DFT results

Experiment gives unstrained NbO (Pm-3m) a resistivity of 21 μΩ cm (295 K). DFT-PBEsol gives cubic NbO (niobium monoxide) (space group #221) (+0.5% strain applied along the [111] axis) a resistivity ρ at 300 K of 14.8 μΩ cm.
DFT (r2SCAN) predicts that trigonal LaZr3Al8 (space group #156) has a resistivity ρ at 300 K of 45.4 μΩ cm.
DFT-PBEsol predicts that trigonal HfTaNbC3 (space group #156) has a resistivity ρ at 300 K of 19.2 μΩ cm.
As measured, unstrained Mo (Im-3m) has a resistivity of 5.2 μΩ cm (293 K). DFT (r2SCAN) gives cubic Mo (molybdenum) (space group #229) (under biaxial strain of +1.6% in the (110) plane) a resistivity ρ at 300 K of 5.9 μΩ cm.
DFT (r2SCAN) gives IrNiCu2 (space group Pmm2) a resistivity ρ at 300 K of 18.6 μΩ cm.
DFT-PBEsol gives NbAu3 (space group P4/mmm) a resistivity ρ at 300 K of 11.6 μΩ cm.
DFT-PBEsol gives hexagonal Hf2ZnC (space group #194) a resistivity ρ at 300 K of 42.8 μΩ cm.
DFT-PBEsol predicts that orthorhombic SrAl2GaGe (space group #44) has a resistivity ρ at 300 K of 24.8 μΩ cm.
DFT (r2SCAN) predicts that rhombohedral Mg2AuCu3 (space group #166) has a resistivity ρ at 300 K of 9.5 μΩ cm.
DFT-PBEsol gives rhombohedral SrMgPd2 (space group #166) a resistivity ρ at 300 K of 10.9 μΩ cm.
DFT-PBEsol gives D022 WNi3 a resistivity ρ at 300 K of 20.9 μΩ cm.
When unstrained Pt (Fm-3m) is measured, the resistivity is 10.6 μΩ cm (bulk). DFT-PBEsol predicts that face-centered cubic platinum (under biaxial strain of +1.5% in the (111) plane) has a resistivity ρ at 300 K of 8.1 μΩ cm.